According to r²SCAN+rVV10, CuI2Cl in Cm has a calculated band gap of 0.60 eV.

According to r²SCAN+rVV10, KMn3AsSe2 in Immm has a net magnetic moment of 0.00 μB per atom.

According to r2SCAN meta-GGA, CsK3B12H32 in Pmm2 has a formation energy of -0.26 eV per atom.

At the r2SCAN meta-GGA level, Fe2Se5 in Cmm2 shows a formation energy of -0.17 eV per atom.

In the lab, PI3 (hexagonal, P63) shows a formation enthalpy of -10.9 kcal/mol (298 K). At the HSE06+D3 level, PI3 in P213 shows a formation energy of -0.02 eV per atom.

According to PBE0, Mg5B6O14 in P-1 has a volume of 9.8 Å³ per atom.

According to r2SCAN meta-GGA, Li2Mg2BN3 in P-4m2 has a net magnetic moment of 0.00 μB per atom.

Experimentally, Mn2FeMoO6 (R3) has an ordered moment of 4 μB (for Mn, 10 K, powder neutron diffraction). At the r²SCAN+U level, Mn2FeMoO6 in P1 shows a largest atomic moment of 4.09 μB, a magnetisation of 0.42 T and a lead of parallel spins over the best other order of -108 meV per magnetic atom.

According to r²SCAN+rVV10, Ba3LaSb3 in Cc has a density of 5.65 g/cm³ and a cohesive energy of 4.14 eV/atom.

According to r²SCAN+U+rVV10, Cs2FeCl4 in I4/mmm has a formation energy of -1.89 eV per atom.

According to DFT (PBE), TlOCN in Ima2 has a net magnetic moment of 0.00 μB per atom.

At the r2SCAN meta-GGA level, Sc2Co2Sn in P4/mbm shows a density of 6.29 g/cm³, an energy above competing phases of 90 meV/atom, a cohesive energy of 4.52 eV/atom and a states at Fermi level of 0.53 per eV per atom.

At the r2SCAN meta-GGA level, SrSmAl8 in C2/m shows a density of 3.57 g/cm³ and a states at Fermi level of 0.465 per eV per atom.

Experiment gives FeVO4 (Cmcm) a volume of 11.86 Å³/atom (diffraction). According to r²SCAN+U, FeVO4 in I4/mmm has a volume of 11.5 Å³ per atom.

According to DFT (PBE), K3LiPt2O6 in C2/m has a density of 6.45 g/cm³ and a cohesive energy of 3.97 eV/atom.

According to DFT (PBE), double perovskite Ba2CaIrO6 has a largest atomic moment of 1.05 μB, a magnetisation of 0.00 T and a lead of parallel spins over the best other order of -90 meV per magnetic atom.